Computed values

Cl6LaY (space group P-6), (0001)-plane biaxial strain: +2% by GGA-PBE -> theoretical min. direct gap 3.886 eV
Ti2W3 (space group Fmmm), (010)-plane biaxial strain: -0.75% by r²SCAN -> distance from W to its farthest first-shell neighbor 2.763 Å, ε⊥ (normal to the (010) plane) 0.667 %
Cl6CsRbZr (space group F-43m) by PET-OMAD-S (machine-learned potential) -> B0 13 GPa
Al2NP (space group P3m1) by GGA-PBE -> a 3.485 Å, length of lattice vector c 5.797 Å, crystallographic density Dx 2.694 g cm⁻³, ⟨dNN⟩ 2.037 Å
Cs2YAgF6 (space group Fm-3m) by WC -> electron effective mass m* 0.50 m0
ceria (CeO2) (space group Fm-3m), +1% biaxial strain in the (111) plane by DFT-LDA (remark: doubtful) -> directionally averaged hole effective mass (harmonic mean) 1.355 m0
Mg2GeSiO6 (space group Cc) by RPBE -> electron effective mass m* 0.46 m0
brannerite-type zinc metavanadate (space group C2/m), (001)-plane biaxial strain: -1.6% by r²SCAN -> cell volume per atom 10.9 A^3/atom; vs experimental value: unstrained ZnV2O6 (C2): volume = 11.07 Å³/atom (diffraction)
NiSn4 (space group Ccce) by DFT-LDA (remark: doubtful: it includes the strain energy of another functional's geometry) -> ΔHf -0.15 eV atom⁻¹
rocksalt lead telluride (space group Fm-3m) by GGA-PBEsol -> ΔHf -0.37 eV atom⁻¹; vs experimental value: formation enthalpy = -68.6 kJ/mol (cubic, 298 K)
hexagonal gadolinia (space group P-3m1) by r²SCAN -> theoretical band gap 4.15 eV; vs experimental value: Gd2O3 (cubic, Ia-3): band gap = 5.4 eV
BaHf3O9Sr2 (space group P4/mmm) by MACE-MPA-0+D3(BJ) (machine-learned potential) -> B0 168 GPa
Li6CoBi2 (space group P-62m) by DFT-LDA -> magnetic moment per atom 0.11 μB/atom
Co2OSSb2 (space group Pm) by PET-OMAD-S (machine-learned potential) -> cell volume per atom 15.1 A^3/atom
C5HfSi4 (space group P3m1) by PET-OMat-S (machine-learned potential) -> elastic stiffness coefficient c11 331.4 GPa, elastic stiffness coefficient c12 138.2 GPa, elastic stiffness coefficient c13 71.42 GPa, elastic stiffness coefficient c33 439.1 GPa, elastic stiffness coefficient c44 -689.3 GPa
O6SnSr2Ti (space group Fm-3m) by r²SCAN (remark: doubtful: it includes the strain energy of another functional's geometry) -> ΔHf -2.99 eV atom⁻¹
CrCu2NiO4 (space group P2/c) by PBE+U -> ΔHf -1.40 eV atom⁻¹
WC-type tantalum nitride by GGA-PBE (remark: without LO-TO splitting) -> ω_max(Γ) 532 cm^-1
Hg2AsI (space group R3m) by DFT-LDA -> DOS near EF (about ±0.2 eV) 0.096 states/eV per atom
orthorhombic magnesium silicon nitride (space group Pna2_1), +1.6% equibiaxial strain in (001), other strain components zero by GGA-PBE -> ⟨dNN⟩ 1.851 Å, smallest first-neighbour distance of magnesium 2.104 Å, distance from Mg to its farthest first-shell neighbor 2.163 Å
N2TaW (space group Pmm2), (010)-plane biaxial strain: +3% by PET-OMat-S (machine-learned potential) -> lowest Γ-point phonon frequency excluding acoustic modes (imaginary reported as negative) 119.8 cm^-1
N5Nb3Ta2 (space group R-3m), under 20 GPa pressure by LAK -> cell volume per atom 10.4 A^3/atom
Al3SSe2 (space group Cm) by PBE+D3(BJ) -> average distance from the Al site to its 4 nearest neighbors 2.445 Å
SiSn (space group C2/c) by GGA-PBE -> lowest Γ-point phonon frequency excluding acoustic modes (imaginary reported as negative) 56.92 cm^-1
Mo2Zr Laves phase, [110] axis strained by +1.6%, remaining dimensions unchanged by r²SCAN+rVV10 -> DOS near EF (about ±0.2 eV) 0.518 states/eV per atom
CdMgO6Zn4 (space group P3m1) by GGA-PBE -> a 3.329 Å, length of lattice vector c 16.24 Å, crystallographic density Dx 5.265 g cm⁻³, ⟨dNN⟩ 2.009 Å
MgCd2Mn3Te6 (space group P4/mmm) by GGA-PBEsol -> magnetic moment per atom 1.16 μB/atom
C3GeSi4 (space group Cm), under uniaxial strain of -1% in the [001] direction by optB88-vdW -> theoretical band gap 0.00 eV
BiLiOS (space group P4/nmm) by DFT-LDA -> cell volume per atom 15.6 A^3/atom
Ge3C (space group P3m1), +3% shear strain between [1-100] and [0001] by GGA-PBEsol -> theoretical band gap 0.00 eV
Al2GaN3 (space group I-4m2) by PBE+D3(BJ) -> Hill shear modulus 114.9 GPa, Hill-averaged Young's modulus 287.1 GPa, elastic stiffness coefficient c11 379.6 GPa, elastic stiffness coefficient c12 47.14 GPa, elastic stiffness coefficient c13 148.0 GPa
CaF2-type cobalt disilicide by vdW-DF2 -> lowest Γ-point phonon frequency excluding acoustic modes (imaginary reported as negative) 279.4 cm^-1